| Crystal | Space group | System | experimental value | Method | Remark | Result |
|---|---|---|---|---|---|---|
| Mg4PdPtCu6 | R-3m | 1 + 1 superlattice | - | DFT-PBEsol | - | volume 14.5 Å³ per atom |
| LuOBr | - | nanosheet | - | HISS+SOC | - | ionization potential 8.23 eV |
| cubic Y3MgC | Pm-3m, cubic | - | - | r²SCAN+D3(BJ)-ATM | - | formation energy -0.34 eV per atom |
| LiHg2InS4 | I-4 | - | - | MACE-MPA-0 (machine-learned potential) | - | elastic constant C44 26.62 GPa; highest zone-centre vibration of the computed cell 354.6 cm⁻¹; Poisson's ratio (Hill average) 0.319; longitudinal speed of sound in a polycrystal 3.410 km/s; transverse speed of sound in a polycrystal 1.758 km/s; elastic Debye temperature 200.2 K |
| SrCaAu2Zn2 | Pmc21 | 1 + 1 superlattice | - | MGGAC | - | calculated band gap 0.00 eV |
| LaAuO3 | Ama2 | - | - | DFT-PBEsol | - | onset of strong absorption (10 per μm) 2.584 eV; reflectance at 589 nm 23.65 %; refractive index at 589 nm 2.893; extinction coefficient at 589 nm 0.043; refractive index at 193 nm 2.141; extinction coefficient at 193 nm 1.132 |
| Nb4C3 | R-3m | - | - | hybrid DFT (HSE06) | - | density of states within about 0.4 eV of the Fermi level 0.240 states/eV per atom |
| rhombohedral GaAlB2N3Sb | R3m, rhombohedral | 1 + 1 superlattice | - | r²SCAN+rVV10 | - | density of states within about 0.4 eV of the Fermi level 0.094 states/eV per atom |
| orthorhombic BiGaInCoLa | Pmmm, orthorhombic | 1 + 1 superlattice | - | MVS | - | density of states within about 0.4 eV of the Fermi level 0.610 states/eV per atom |
| Pd6CuAuIn2 | P-1 | 2 + 2 superlattice | - | MACE-MPA-0 (machine-learned potential) | - | formation energy -0.35 eV per atom |
| RuPS | P21/c | - | - | DFT-PBEsol | - | volume 14.7 Å³ per atom |
| Ti2PSe2 | - | sheet, two layers, parallel, Se over P | - | DFT (r2SCAN) | - | density of states within about 0.2 eV of the Fermi level 0.389 states/eV per atom |
| orthorhombic RuNb5SiGe | Pmm2, orthorhombic | 1 + 1 superlattice | - | DFT (r2SCAN) | - | density 8.597 g/cm³; mean distance to the nearest neighbour 2.580 Å; lattice constant a 5.050 Å; lattice constant b 5.062 Å; lattice constant c 5.034 Å; mean distance from Ge to its 12 nearest neighbours 2.827 Å |
| 4H-SnSe2 | P6_3mc, hexagonal | - | SnSe2 (P-3m1): band gap = 1.0 eV | PBEsol+D3(BJ) | doubtful: it relaxed to a cell whose proportions differ from the given one's by over 8% | calculated band gap 0.00 eV |
| WRe4Al | F-43m | - | - | hybrid DFT (HSE06) | - | calculated band gap 0.00 eV |
| orthorhombic PtGe2 | Pnnm, orthorhombic | - | volume = 17.39 Å³/atom (diffraction) | r²SCAN+rVV10 | - | volume 17.5 Å³ per atom |
| trigonal CdAgNaSe2 | P3m1, trigonal | - | - | PET-OMAD-S (machine-learned potential) | - | shear modulus (Hill average) 12.96 GPa; Young's modulus (Hill average) 34.55 GPa; elastic constant C11 67.62 GPa; elastic constant C12 36.88 GPa; elastic constant C13 19.18 GPa; elastic constant C33 42.06 GPa |
| t-ZrO2 | - | - | band gap = 5.8 eV (tetragonal) | QSGW | - | calculated band gap 6.76 eV |
| orthorhombic Ni2CoFeZr2Hf2 | Amm2, orthorhombic | 1 + 1 superlattice | - | DFT-PBEsol | - | volume 15.7 Å³ per atom |
| CsGeClBr2 | P4mm | - | - | DFT (r2SCAN) | doubtful: it includes the strain energy of another functional's geometry | formation energy -1.41 eV per atom |
| trigonal NbScCN | P-3m1, trigonal | 4 + 4 superlattice | - | DFT (r2SCAN) | - | density of states within about 0.4 eV of the Fermi level 0.277 states/eV per atom |
| GaSe | - | sheet, two layers, parallel, Se over a deeper Se | - | PBEsol+D3(BJ) | - | ionization potential 5.25 eV |
| tetragonal SnGeO4 | P-42_1m, tetragonal | 2 + 2 superlattice | - | PET-OMat-S (machine-learned potential) | - | volume 11.2 Å³ per atom |
| orthorhombic Al2Cu2Co | Imm2, orthorhombic | - | - | TPSS | - | calculated band gap 0.00 eV |
| GeSb2Se4 | - | nanosheet, two layers, parallel, Se over Ge | - | r²SCAN+rVV10 | doubtful: the k-mesh, or the interpolation on it, may be too coarse | work function 5.66 eV |
| La2VWN4 | P4/mmm | 1 + 1 superlattice | - | DFT-PBEsol | - | elastic constant C33 219.6 GPa; elastic constant C44 108.7 GPa; Poisson's ratio (Hill average) 0.225; longitudinal speed of sound in a polycrystal 6.531 km/s; transverse speed of sound in a polycrystal 3.892 km/s; elastic Debye temperature 537.2 K |
| orthorhombic Pd3Cu3Co2 | Pmmn, orthorhombic | 2 + 2 superlattice | - | DFT (r2SCAN) | - | volume 12.9 Å³ per atom |
| orthorhombic Mo2BC2 | Imm2, orthorhombic | - | - | DFT (r2SCAN) | - | density of states within about 0.4 eV of the Fermi level 0.476 states/eV per atom |
| WNbS4 | P-6m2 | - | - | rSCAN | - | calculated band gap 0.00 eV |
| CsKRuI6 | R-3m | 2 + 2 superlattice | - | DFT-PBEsol | - | net magnetic moment 0.22 μB per atom |
| tetragonal MgCaSrBa | P4mm, tetragonal | 1 + 1 superlattice | - | OFR2 | - | volume 43.7 Å³ per atom |
| trigonal AlAuNiHf | P-3m1, trigonal | - | - | PET-OMat-S (machine-learned potential) | - | bulk modulus 143 GPa |